Simulation summary

Si₂C [I4₁/amd], (110) slab, 8.0 Å film by LDA → computed energy band gap 0.00 eV
BaFeNiP₂ [C2], neutral V(Fe) center, 30-atom cell by GGA-PBEsol → DOS near E_F (about ±0.4 eV) 0.671 states/eV per atom, spin polarization around the Fermi energy 7.40 %, net spin magnetisation per cell 2.328 μB, largest atomic spin magnetic moment 1.060 μB
Ba₂SrS₃ [Immm] by GGA-PBEsol → heat of formation -2.16 eV atom⁻¹
NbW₂Mo [F4̄3m], (110) slab, 11.2 Å film by MACE-MPA-0 (machine-learned potential) → surface energy σ 2.94 J m⁻²
CoCu₂ [P6̄m2] by HSE06 → total magnetic moment per atom 0.63 μB per atom
FeSbSe [P2₁/c], (010) slab, 12.1 Å film by r2SCAN+rVV10 → electron affinity (EA) 4.64 eV
Mg2BiPO6 [Cmcm], Ge substituting for P, 1 in 4 by HSE06 → unit cell dimension a 7.781 Å, unit cell dimension b 12.14 Å, lattice parameter c 5.319 Å, mean dopant-site bond length (CN = 4) 1.748 Å, volume change per atom 1.565 %
Sc₄Zr₅ [I4/mmm], (110) slab, 13.5 Å film by GGA-PBEsol → WF 3.34 eV
Ti₄CuGaN₂ [P6̄m2], neutral Ga(N) center, 32-atom cell, from the pure elements by r²SCAN → defect formation enthalpy ΔH_f 7.82 eV
MnPt₂Zn₈ [Immm], (001) slab, 10.5 Å film by r2SCAN+rVV10 (remark: not the ground state) → total magnetic moment per atom 0.30 μB per atom
RbLiZnO₂ [C2/m], (110) slab, 12.7 Å film by HSE03 (remark: doubtful: it includes the strain energy of another functional's geometry) → surface energy σ 0.79 J m⁻²
MgAl2SeS3 [Cm] by HSE06 → V/N 22.7 A^3/atom
WZn₆ [Fm3̄m], Ag(Zn) center, 1 in 24 by HSE06 → DOS near E_F (about ±0.4 eV) 0.471 states/eV per atom
BaTiO₃ [C222₁] by HSE06 (remark: doubtful: it includes the strain energy of another functional's geometry) → heat of formation -3.23 eV atom⁻¹ [experiment: BaTiO3 (P4mm): formation enthalpy -1660 kJ/mol, or -3.441 eV/atom (298 K, Barin's thermochemical tables)]
Cd₄ZnS₃Se₂ [Cm], (010) slab, 4.1 Å film by HSE06 → surface energy σ 0.28 J m⁻²
Ba2NH [P-3m1], (11-20) surface, 5.8 Å film by HSE06 → ionization potential 2.24 eV
Ca₃Zn₈In₃ [C2/m], Si(In) center (8-fold site), 1 in 6 by r²SCAN → DOS near E_F (about ±0.4 eV) 0.356 states/eV per atom
CaCu₇O₁₂ [Im3̄], neutral Hᵢ center, 40-atom cell, from the pure elements by MACE-MPA-0 (machine-learned potential) → defect formation enthalpy ΔH_f -1.14 eV
Hf₃Ti₂C₂N₃ [Imm2], neutral V(C) center (next to 2 Hf and 4 Ti), 50-atom cell by BEEF-vdW → DOS near E_F (about ±0.4 eV) 0.315 states/eV per atom
Sc₄PdIn₃ [P4/mmm] by GAM (remark: doubtful: it includes the strain energy of another functional's geometry) → heat of formation -0.43 eV atom⁻¹
SrIn₂N₂ [P6₃/mmc], neutral In(Sr) center, 40-atom cell, from the pure elements by GGA-PBEsol (remark: doubtful) → defect formation enthalpy ΔH_f 3.04 eV
rock-salt InSe [Fm-3m] by rev-vdW-DF2 → DOS near E_F (about ±0.4 eV) 0.445 states/eV per atom
Rb₂LiRhBr₆ [P3̄m1] by GGA-PBEsol (remark: without LO-TO splitting) → highest-frequency Γ mode without LO–TO splitting 291 cm⁻¹
Rh₂In₉ [P2₁/c], (001) slab, 4.8 Å film by r²SCAN → WF 4.10 eV
FePt2Ni, (100) film, about 9 Å thick, with Ru for the outermost Fe by HSE06 → DOS near E_F (about ±0.2 eV) 0.430 states/eV per atom, spin polarization around the Fermi energy -32.96 %, largest atomic spin magnetic moment 3.656 μB
Sc4Ru3Fe [I4/mmm] by GGA-PBEsol → bulk modulus 135 GPa
Pd3Cu7 [C2/m] by r²SCAN → shortest nearest-neighbor distance 2.549 Å
TiFeP [P6̄2m] by r²SCAN → DOS near E_F (about ±0.2 eV) 0.672 states/eV per atom
Cs₂Mn₃Se₄ [Ibam], neutral V(Mn) center (site 1 of 2), 36-atom cell by HISS (remark: not the ground state) → computed maximum gap around the Fermi energy 2.591 eV, net spin magnetisation per cell 53 μB, largest atomic spin magnetic moment 4.613 μB
In₂AlBSb₄ [Cm], (010) slab, 8.6 Å film by r²SCAN → mean distance to the closest neighbouring atom 2.509 Å, film thickness t from the outermost nuclear positions 7.806 Å, shortest nearest-neighbor distance 2.254 Å
SrThBr₆ [Pmma], sheet, 1 layer by rev-vdW-DF2 → computed minimum vertical band gap 2.514 eV
Sc₂Ni₂In [P4/mbm], (100) slab, 3.5 Å film by LDA → WF 3.32 eV